DFT results

| Formula | Space group | Case | Functional | Remark | Result | experiment |
|---|---|---|---|---|---|---|
| ZrTa2C3 | P-3m1 | uniaxial strain ε = +0.8% along [0001] | PBEsol | - | DOS near EF (about ±0.2 eV) 0.290 states/eV per atom; E_strain 1.050 meV atom⁻¹; σ (uniaxial, tension positive) 3.606 GPa | - |
| ZnCu2SnO4 | P4mm | - | rev-vdW-DF2 | - | a 3.856 angstrom; unit-cell edge length c 7.492 angstrom; calculated density 5.591 g/cm³; mean NN distance 2.000 angstrom; minimum first-shell distance around Cu 1.949 angstrom; largest Cu–ligand distance in the first coordination shell 1.959 angstrom | - |
| InGa5As5Sb | P3m1 | - | MACE-MPA-0 (machine-learned potential) | - | Voigt–Reuss–Hill shear modulus 26.59 GPa; E_VRH 68.41 GPa; stiffness matrix element C11 87.98 GPa; stiffness matrix element C12 39.91 GPa; stiffness matrix element C13 26.61 GPa; stiffness matrix element C33 119.9 GPa | - |
| spinel Y2CdS4 | Fd-3m | +1% biaxial strain in the (001) plane | r2SCAN | - | V/N 26 Å³ per atom | - |
| ordered PbSe0.5Te0.5 | Pm | (010) in-plane biaxial strain of +1.5% | r2SCAN | - | largest Se–ligand distance in the first coordination shell 3.434 angstrom; εzz (z normal to the (010) plane) -0.944 % | - |
| LaInN2 | P4/mmm | under 6 GPa | WC | - | DOS near EF (about ±0.2 eV) 0.313 states/eV per atom; average vF 3.121 10⁵ m/s | - |
| ordered InP0.2As0.8 | Cm | - | PBE | - | theoretical band gap 0.0 eV | - |
| LuTaO4 (lutetium tantalate) | P-4m2 | - | PET-OMAD-S+D3(BJ) (machine-learned potential) | - | min. optical phonon freq. at Γ (imag. as negative) -62.90 cm^-1 | - |
| antifluorite lithium selenide | - | - | PBE | - | stiffness matrix element C44 27.70 GPa; polycrystalline Poisson's ratio ν (Hill average) 0.191; longitudinal sound velocity vl (polycrystalline) 4.934 km/s; aggregate shear-wave velocity VS 3.050 km/s; elastic Debye temperature θD 381.6 K | - |
| GeSiS4 | P-4m2 | - | LDA | - | min. optical phonon freq. at Γ (imag. as negative) 45.05 cm^-1 | - |
| Sn4Ge7Si | P3m1 | shear strain of +2.25% between the [0001] and [11-20] directions | r2SCAN | - | theoretical band gap 0.0 eV | - |
| Ag4VO4 | I-4 | under biaxial strain of +1% in the (100) plane, other dimensions fixed | PET-OMat-S (machine-learned potential) | - | E_strain 1.523 meV atom⁻¹; average in-plane stress (σxx + σyy)/2 (tensile > 0) 1.508 GPa | - |
| KCrO2 | C2/m | +2% biaxial strain in the (100) plane | PBEsol | - | V/N 12 Å³ per atom | unstrained KCrO2 (R-3m): volume = 11.97 Å³/atom (diffraction) |
| HoFe2Ni4Al6 | Immm | - | PBE | - | a 4.959 angstrom; cell length b 8.369 angstrom; unit-cell edge length c 8.646 angstrom | - |
| Li2FeO3 | C2/m | -1% biaxial strain in the (001) plane | vdW-DF | doubtful: the average over energy may be far from the value at the Fermi level itself, and can even change the other way | degree of spin polarisation around EF -99.86 % | - |
| ordered W0.25Mo0.75 | Cmmm | uniaxial strain ε = -1.5% along [010] | EAM (force field) | without LO-TO splitting | highest phonon wavenumber at q = 0 (without LO–TO splitting) 277 cm^-1 | - |